| Formula | Symmetry | Functional | Cell volume per atom [Å3/atom] | measured |
|---|---|---|---|---|
| Fe<sub>4</sub>Ni<sub>3</sub> | P-1 | DFT-r2SCAN | 11.3 | - |
| ordered Cd<sub>0.5</sub>Zn<sub>0.5</sub>S | P-4m2 | DFT-HSE06 | 22.6 | - |
| CaBi2O4 | C2/c | DFT-HSE06 | 18.2 | - |
| Y<sub>7</sub>In<sub>8</sub>GaTe<sub>16</sub> | R-3m | HSEsol | 31.7 | - |
| Cu2InAlSeS3 | P1 | DFT-HSE06 | 20.8 | - |
| ZnInGeAs3 | Cm | r²SCAN+rVV10 | 24.1 | - |
| Hg<sub>3</sub>In<sub>2</sub>Se<sub>6</sub> | C2 | r²SCAN+rVV10 | 28.3 | - |
| Zr<sub>2</sub>Co<sub>2</sub>Zn | Immm | BEEF-vdW | 16.1 | - |
| Mn<sub>3</sub>Ni | P-4m2 | DFT-r2SCAN | 13.1 | - |
| Ti5VC5 | C2/m | DFT-r2SCAN | 10.7 | - |
| Al2SnO5 | Cmcm | r²SCAN+rVV10 | 10.9 | - |
| Sm<sub>3</sub>BiO<sub>6</sub> | Ia-3 | r²SCAN+rVV10 | 16.4 | - |
| Pr<sub>4</sub>RuHg | F-43m | r²SCAN+rVV10 | 28.3 | - |
| Sr<sub>3</sub>Cu<sub>2</sub>In<sub>3</sub> | Cmcm | DFT-r2SCAN | 27.9 | - |
| Co<sub>3</sub>Pt<sub>2</sub>Ga<sub>8</sub> | Cmmm | DFT-PBEsol | 14.8 | - |
| La<sub>6</sub>Ir<sub>2</sub>Pt | P-31m | DFT-PBEsol | 32.5 | - |
| CsAgTe<sub>2</sub> | C2/m | DFT-r2SCAN | 38.1 | - |
| Pt3Sb2 | Ibam | DFT-r2SCAN | 19.3 | - |
| RhW<sub>23</sub>N<sub>48</sub> | C222 | DFT-r2SCAN | 20.7 | - |
| PbTm₂Se₄ | #62 | r²SCAN+rVV10 | 26.6 | - |
| La<sub>3</sub>SbTe<sub>2</sub> | Immm | r²SCAN+rVV10 | 34.2 | - |
| ferrobustamite (Ca<sub>5</sub>FeSi<sub>6</sub>O<sub>18</sub>) | - | DFT-r2SCAN | 12.8 | - |
| barium zincate (BaZnO<sub>2</sub>) | Cmcm | DFT-r2SCAN | 15.5 | BaZnO2 (P3121): volume 17.00 Å³/atom (diffraction) |
| Ca<sub>2</sub>IrO<sub>5</sub> | Pnma | r²SCAN+rVV10 | 12.3 | - |